Computed values

cadmoselite (cadmium selenide), -1% equibiaxial strain in (10-10) / PET-OMat-S (machine-learned potential) / cell volume per atom 29.6 Å3/atom [experiment: unstrained CdSe (P63mc): volume 28.05 Å³/atom (diffraction)]
MgHg<sub>4</sub>Se<sub>4</sub>Te in I-4m2 / vdW-DF2 / cell volume per atom 34.1 Å3/atom